Within DFT-LDA, a sheet of GaN (remark: without LO-TO splitting) is found to have a highest-frequency Γ mode without LO–TO splitting of 749 cm⁻¹.
MoSeTe (P6₃mc) was studied in rVV10 (remark: without LO-TO splitting), where its highest-frequency Γ mode without LO–TO splitting equals 302 cm⁻¹.
Pd (R-3m) was studied in GFN1-xTB (tight binding) (remark: without LO-TO splitting), where its highest-frequency Γ mode without LO–TO splitting equals 164 cm⁻¹.
Within DFT (r2SCAN), AgHF2 (R-3m) (on the lattice of NaHF2) (remark: without LO-TO splitting) is found to have a highest-frequency Γ mode without LO–TO splitting of 1820 cm⁻¹.
Within MACE-MPA-0 (machine-learned potential), Al₂GaScO₆ (Cm) (remark: without LO-TO splitting) is found to have a highest-frequency Γ mode without LO–TO splitting of 725 cm⁻¹.
CoSe (P6₃/mmc) (external pressure of 1.5 GPa) was studied in DFT (PBEsol) (remark: without LO-TO splitting), where its highest-frequency Γ mode without LO–TO splitting equals 260 cm⁻¹.
When RbBr (Fm-3m) is measured, the highest zone-centre phonon is 88 cm⁻¹ (film, far-infrared transmission). rocksalt RbBr was studied in DFT (PBE) (remark: without LO-TO splitting), where its highest-frequency Γ mode without LO–TO splitting equals 76 cm⁻¹.
Within DFT-LDA, AlCo (Pm-3m) (lattice fixed to that of CoSi) (remark: without LO-TO splitting) is found to have a highest-frequency Γ mode without LO–TO splitting of 390 cm⁻¹.
In the lab, unstrained InAs (F-43m) shows a highest zone-centre phonon of 217 cm⁻¹ (at room temperature, by Raman scattering). zincblende InAs (F-43m) (-1% [111] uniaxial strain) was studied in GFN1-xTB (tight binding) (remark: without LO-TO splitting), where its highest-frequency Γ mode without LO–TO splitting equals 230 cm⁻¹.
Bi₂O₂Se (I4/mmm) (+4.5% [001] uniaxial strain) was studied in MS2 (remark: without LO-TO splitting), where its highest-frequency Γ mode without LO–TO splitting equals 447 cm⁻¹.
Within PBEsol+D3, HgCdTe₂ (P3m1) (-1% [11-20] uniaxial strain) (remark: without LO-TO splitting) is found to have a highest-frequency Γ mode without LO–TO splitting of 162 cm⁻¹.
WMoO6 (P4mm) (+1.6% uniaxial strain along [100]) was studied in MACE-MPA-0 (machine-learned potential) (remark: without LO-TO splitting), where its highest-frequency Γ mode without LO–TO splitting equals 949 cm⁻¹.
Within PET-MAD-S 1.6 (machine-learned potential), Ga₂In₃N₅ (C2/m) (remark: without LO-TO splitting) is found to have a highest-frequency Γ mode without LO–TO splitting of 598 cm⁻¹.
Within DFT (PBE), ZrHfN₂ (P-6m2) (remark: without LO-TO splitting) is found to have a highest-frequency Γ mode without LO–TO splitting of 631 cm⁻¹.
Within DFT (PBEsol), LiAlS2 (P3m1) (-3% biaxial strain in the (0001) plane) (remark: without LO-TO splitting) is found to have a highest-frequency Γ mode without LO–TO splitting of 581 cm⁻¹.
CuPdNiZn (F-43m) was studied in PET-OMat-S (machine-learned potential) (remark: without LO-TO splitting), where its highest-frequency Γ mode without LO–TO splitting equals 223 cm⁻¹.
Within MACE-MPA-0 (machine-learned potential), VCrO₃ (R32) (remark: without LO-TO splitting) is found to have a highest-frequency Γ mode without LO–TO splitting of 700 cm⁻¹.
Within EAM (force field), CuPd₃ (I4/mmm) (remark: without LO-TO splitting) is found to have a highest-frequency Γ mode without LO–TO splitting of 224 cm⁻¹.
Within PBE+D3(BJ), CdCl2 (P-3m1) (remark: without LO-TO splitting) is found to have a highest-frequency Γ mode without LO–TO splitting of 222 cm⁻¹.
WTa₃C₄ (Pm-3m) was studied in MACE-MPA-0 (machine-learned potential) (remark: without LO-TO splitting), where its highest-frequency Γ mode without LO–TO splitting equals 506 cm⁻¹.
In₂BSb₃ (Imm2) was studied in PET-OMat-S (machine-learned potential) (remark: without LO-TO splitting), where its highest-frequency Γ mode without LO–TO splitting equals 511 cm⁻¹.
As measured, unstrained TaPb2ScO6 (Fm-3m) has a highest zone-centre phonon of 823 cm⁻¹ (single crystal, Raman scattering). TaPb₂ScO₆ (Amm2) (under biaxial strain of -1% in the (001) plane) was studied in DFT (PBE) (remark: without LO-TO splitting), where its highest-frequency Γ mode without LO–TO splitting equals 739 cm⁻¹.
Experimentally, Si3N4 (beta, P63/m) at ambient pressure has a highest zone-centre phonon of 1045 cm⁻¹ (ceramic, 300 K, micro-Raman). willemite-II Si₃N₄ (external pressure of 15 GPa) was studied in DFT (PBE) (remark: without LO-TO splitting), where its highest-frequency Γ mode without LO–TO splitting equals 970 cm⁻¹.
Within DFT (PBE), NaLiTa2O4 (P-3m1) (remark: without LO-TO splitting) is found to have a highest-frequency Γ mode without LO–TO splitting of 651 cm⁻¹.
Experimentally, unstrained TaP (I41md) has a highest zone-centre phonon of 411 cm⁻¹ (single crystal, Raman at room temperature). TaP (P-6m2) (-1.2% biaxial strain in the (0001) plane) was studied in DFT (r2SCAN) (remark: without LO-TO splitting), where its highest-frequency Γ mode without LO–TO splitting equals 369 cm⁻¹.
Ru₄GeSi₃ (R3) (under biaxial strain of -1% in the (0001) plane) was studied in DFT (PBEsol) (remark: without LO-TO splitting), where its highest-frequency Γ mode without LO–TO splitting equals 446 cm⁻¹.
Within SevenNet-0 (machine-learned potential), SbNbTe₄ (Cmmm) (remark: doubtful: it relaxed to a cell whose proportions differ from the given one's by over 8%; without LO-TO splitting) is found to have a highest-frequency Γ mode without LO–TO splitting of 145 cm⁻¹.
Within rVV10, GaAl (P4/mmm) (remark: without LO-TO splitting) is found to have a highest-frequency Γ mode without LO–TO splitting of 226 cm⁻¹.
TiZr₂Hf₂S₁₀ (R-3m) was studied in SevenNet-l3i5 (machine-learned potential) (remark: without LO-TO splitting), where its highest-frequency Γ mode without LO–TO splitting equals 364 cm⁻¹.
CrTi₂N₃ (Immm) was studied in SevenNet-l3i5 (machine-learned potential) (remark: without LO-TO splitting), where its highest-frequency Γ mode without LO–TO splitting equals 553 cm⁻¹.
PdPtFe₂ (P4/mmm) was studied in EAM (force field) (remark: without LO-TO splitting), where its highest-frequency Γ mode without LO–TO splitting equals 248 cm⁻¹.
GeSi11 (Pmm2) was studied in PET-OMAD-S (machine-learned potential) (remark: without LO-TO splitting), where its highest-frequency Γ mode without LO–TO splitting equals 501 cm⁻¹.